First-principles data

We ran DFT-HSE06 on ordered Mg₀.₅Cd₀.₂₅Hg₀.₂₅Se (#6) (same cell size and shape as Mg₂CdHgTe₄) and found that its calculated smallest direct gap is 1.416 eV.

When BaCuCrAs₂ (barium copper chromium arsenide) (#119) is calculated with DFT-r2SCAN, the lattice constant a is 4.128 Å, the lattice constant c is 12.95 Å, the density is 6.061 g/cm³, the mean distance to the nearest neighbour is 2.673 Å and the mean distance from Ba to its 20 nearest neighbours is 3.749 Å.

We ran rMS-RPBEl on LaCr₂Si₂C (#123) (+0.5% strain applied along the [001] axis) and found that its density of states within about 0.2 eV of the Fermi level is 0.557 states/eV per atom, its energy relative to the unstrained cell is 0.314 meV/atom and its uniaxial stress, positive in tension is 1.345 GPa.

We ran BEEF-vdW on the La-Sc-Zn compound LaScZn₂ (#123) and found that its volume is 22.7 Å³/atom.

We ran DFT-PBEsol on Ag₂NbAsO₆ (#2) and found that its bulk modulus is 63 GPa.

We ran PBEsol+DMFT on LaMnBiO₆ (lanthanum manganese bismuth oxide) (#149) (remark: not the ground state) and found that its largest lasting moment of a d shell in the paramagnet is 2.949 μB and its largest instantaneous moment of a d shell is 3.158 μB.

We ran PET-OMat-S (machine-learned potential) on SrGa₂Ge₂ (strontium gallium germanide) (#164) (remark: without LO-TO splitting) and found that its highest zone-center phonon frequency is 187 cm-1.

We ran DFT-r2SCAN on InBiO₄ (indium bismuth oxide) (#15) (remark: without LO-TO splitting) and found that its highest zone-center phonon frequency is 640 cm-1.

When Au3VSSe3 (R3m) (on the lattice of Ag3VSSe3) is calculated with DFT-HSE06 (remark: without LO-TO splitting), the highest zone-center phonon frequency is 386 cm-1.

When Y3LuNi4Sb4 (P-43m) is calculated with DFT-PBEsol, the formation energy is -0.93 eV/atom.

When Ca₂ZrMnO₆ (calcium zirconium manganese oxide) (#225) is calculated with DFT-r2SCAN (remark: not the ground state), the net magnetic moment is 0.30 μB/atom.

When Zr2GaSi2 (C2/c) is calculated with DFT (LDA), the density of states within about 0.2 eV of the Fermi level is 0.486 states/eV per atom.

When the V-Ga compound V₂Ga₃ (#12) is calculated with DFT-PBEsol, the elastic Debye temperature is 447.5 K.

When the Hf-Mn-Al compound Hf₂Mn₂Al₃ (#191) is calculated with PBEsol+DMFT (remark: not the ground state), the calculated band gap is 0.00 eV.

When InGa₃AsBi₃ (#38) (same cell size and shape as InAl₃AsBi₃) is calculated with DFT-r2SCAN (remark: without LO-TO splitting), the highest zone-center phonon frequency is 214 cm-1.

We ran r²SCAN+rVV10 on MoTeS₄ (#10) (remark: without LO-TO splitting) and found that its highest zone-center phonon frequency is 317 cm-1.

When TaW3Mo3Al (R3) is calculated with DFT-r2SCAN, the density is 13.63 g/cm³, the mean distance to the nearest neighbour is 2.574 Å, the lattice constant a is 7.122 Å, the lattice constant c is 8.717 Å and the mean distance from the W site to its 14 nearest neighbours is 2.925 Å.

We ran DFT-r2SCAN on ordered ScIn₀.₅Al₁.₅As₃ (#6) and found that its density is 5.127 g/cm³, its mean distance to the nearest neighbour is 2.644 Å, its lattice constant a is 6.638 Å, its lattice constant b is 3.801 Å, its lattice constant c is 9.439 Å and its β of the conventional cell is 90.47 °.

When orthorhombic tungsten monophosphide (+2% strain applied along the [100] axis) is calculated with DFT-PBEsol, the phonon-limited resistivity at 300 K is 36.4 μΩ cm. When unstrained WP (orthorhombic MnP-type (B31), Pnma) is measured, the resistivity is 40 μΩ cm (single crystal, 295 K, four-probe resistivity).

We ran BEEF-vdW on In₂CO (#166) and found that its volume is 15.5 Å³/atom.

When ordered Zr₀.₅Ti₁.₅N (#74) (8 GPa) is calculated with DFT-r2SCAN, the longest distance from Zr to its first shell of neighbours is 2.209 Å and the change in volume is -3.594 %.

When MoNb₃C₂N₂ (#123) is calculated with PET-OMat-S (machine-learned potential), the bulk modulus is 301 GPa.

When Al2Si2SO5 (Cm) is calculated with LAK, the energy of mixing from AlSiO3 and AlSiS3 in the P-31m structure is 78.69 meV/atom.

We ran LAK on Na₂Mg₂Si₂O₇ (#162) (remark: doubtful) and found that its hole mass (harmonic mean over directions) is 1.745 m_e.

When Sc₅InN₆ (scandium indium nitride) (#47) is calculated with PET-OMAD-S (machine-learned potential) (remark: without LO-TO splitting), the highest zone-center phonon frequency is 636 cm-1.

We ran DFT-HSE06 on Cu2GeS3 (P31m) and found that its density of states within about 0.4 eV of the Fermi level is 0.144 states/eV per atom.

When Eu₂BiSb₂ (europium bismuth antimonide) (#71) is calculated with DFT-PBEsol, the transverse speed of sound in a polycrystal is 1.804 km/s and the elastic Debye temperature is 192.6 K.

We ran HISS on BeZn3Se3Te (Pmm2) and found that its calculated smallest direct gap is 2.762 eV.

We ran DFT-HSE06 on Zr₂Ti₂PbP (zirconium titanium lead phosphide) (#107) and found that its density of states within about 0.2 eV of the Fermi level is 0.550 states/eV per atom.

When BaCu₂Si (barium copper silicide) (#59) (same cell size and shape as BaNi₂Si) is calculated with DFT-PBEsol, the density of states within about 0.2 eV of the Fermi level is 0.456 states/eV per atom.

We ran DFT-r2SCAN on Ta₂NbMoP₄ (tantalum niobium molybdenum phosphide) (#25) and found that its calculated band gap is 0.00 eV.

When PdFe8 (I4/mmm) is calculated with vdW-DF2, the density of states within about 0.2 eV of the Fermi level is 0.837 states/eV per atom, the spin polarisation near the Fermi level is -27.73 % and the largest spin moment on one atom is 2.631 μB.